Calculated properties

| crystal | symmetry | system | method | remark | result | experiment |
|---|---|---|---|---|---|---|
| Ba₂Mg₄Sn₃Sb | P4̄m2, No. 115 | neutral Baᵢ defect, 30-atom cell, from the pure elements | HSE06 | doubtful: it includes the strain energy of another functional's geometry | E_form 2.88 eV | - |
| scheelite YNbO₄ | - | (001) facet, 13.6 Å film | HSE12 | - | calculated electronic band gap 5.88 eV | bulk YNbO4 (monoclinic fergusonite, C2/c): band gap 4.55 eV (powder, UV-vis diffuse reflectance) |
| LaScGeO5 | C2/c | Zr substituting for La, 1 in 4 | r2SCAN | - | ΔE_sub 2.92 eV | - |
| SrIr₂GaSn | Cmme, No. 67 | Sb_Sn defect, 1 in 6 | HSE06 | - | electronic density of states near the Fermi level (within about 0.4 eV) 0.346 states/eV per atom | - |
| YScTa₂Ir₄P₄ | Pm, No. 6 | - | r2SCAN | - | formation energy per atom -0.88 eV/atom | - |
| Mg₃HfNi₈ | Cm, No. 8 | - | HSE06 | - | electronic density of states near the Fermi level (within about 0.4 eV) 0.534 states/eV per atom | - |
| KScTe₄ | P4/nbm, No. 125 | - | PET-OMat-S (machine-learned potential) | - | cell volume per atom 32.9 Å3/atom | - |
| Ti₃Se₅ | P1̄, No. 2 | - | HISS | - | electronic density of states near the Fermi level (within about 0.4 eV) 0.380 states/eV per atom | - |
| MgLaCu₂Si₂ | C2/m, No. 12 | - | r2SCAN | - | electronic density of states near the Fermi level (within about 0.4 eV) 0.341 states/eV per atom | - |
| MnFe₄ | Fmmm, No. 69 | (010) facet, 3.9 Å film | MEAM (force field) | - | surface energy 2.18 J m⁻² | - |
| CaBiS₂Br | C2/m, No. 12 | (010) facet, 8.0 Å film | MACE-MPA-0 (machine-learned potential) | - | surface energy 0.40 J m⁻² | - |
| TaWN | P3m1, No. 156 | - | vdW-DF | doubtful: it includes the strain energy of another functional's geometry | formation energy per atom -0.39 eV/atom | - |